Simulation summary

B2 cobalt aluminide (Pm-3m) / revTPSS / electronic density of states near the Fermi level (within about 0.2 eV) 0.374 states/eV per atom
AgCuAl2 (Pmm2), +4.5% uniaxial strain along [001] / PBE+D4 / cell volume per atom 15.0 A^3/atom
Co7PtPd6 (P4/mmm) / PBEsol / electronic density of states near the Fermi level (within about 0.4 eV) 1.224 states/eV per atom / spin polarization ratio near the Fermi energy -71.60 % / maximum local spin moment 1.884 Bohr magnetons
LaSnAlTiO6 (F-43m), +1% uniaxial strain along [111] / PBE / cell volume per atom 11.7 A^3/atom
Co2PdPtCu4 (P4mm), +1.5% biaxial strain in the (001) plane / EAM (force field) / strain-induced change in total energy 1.642 meV/atom / average in-plane stress (σxx + σyy)/2 (tensile > 0) 1.369 GPa
stannite-type copper cadmium tin selenide, at 2 GPa / PBEsol / cell volume per atom 23.4 A^3/atom; vs experiment: Cu2CdSnSe4 (I-42m) at ambient pressure: volume = 24.26 Å³/atom (diffraction)
ordered Ge0.3Si0.7 (Cm) / Tersoff (force field) / cell volume per atom 20.8 A^3/atom
Nb5Ti3N8 (P2/m), -1% uniaxial strain along [010] / PBEsol (remark: doubtful: the average over energy may be far from the value at the Fermi level itself, and can even change the other way) / electronic density of states near the Fermi level (within about 0.4 eV) 0.444 states/eV per atom